Computed values

## Pb2SnS3 (space group Immm)
PET-MAD-S 1.6 (machine-learned potential) results
remark: without LO-TO splitting
highest phonon wavenumber at q = 0 (without LO–TO splitting): 207 1/cm

## palladium diarsenide (space group I4/mmm, No. 139), +2.4% equibiaxial strain in (001), other strain components zero
PBE+D3(BJ) results
remark: without LO-TO splitting
highest phonon wavenumber at q = 0 (without LO–TO splitting): 150 1/cm

## TiTa2IrCo8 (space group Cm)
PET-OMat-S (machine-learned potential) results
remark: without LO-TO splitting
highest phonon wavenumber at q = 0 (without LO–TO splitting): 276 1/cm

## MnFePd₆ (space group Fm3̄m, No. 225)
PET-OMat-S (machine-learned potential) results
remark: without LO-TO splitting
highest phonon wavenumber at q = 0 (without LO–TO splitting): 237 1/cm

## zinc-blende SiGe
DFT (PBEsol) results
remark: without LO-TO splitting
highest phonon wavenumber at q = 0 (without LO–TO splitting): 406 1/cm
measured: Si0.5Ge0.5 (diamond-type random alloy, Fd-3m): highest zone-centre phonon = 490 cm⁻¹ (film, 300 K, Raman scattering)

## MgHgZnS₃ (space group P3m1, No. 156), (0001)-plane biaxial strain: -1.6%
DFT (PBEsol) results
remark: without LO-TO splitting
highest phonon wavenumber at q = 0 (without LO–TO splitting): 372 1/cm

## In4TeSeS2, sheet
SevenNet-l3i5 (machine-learned potential) results
remark: without LO-TO splitting
highest phonon wavenumber at q = 0 (without LO–TO splitting): 257 1/cm

## BaZnC₂O₆ (space group R3̄m, No. 166)
DFT (PBEsol) results
remark: without LO-TO splitting
highest phonon wavenumber at q = 0 (without LO–TO splitting): 1417 1/cm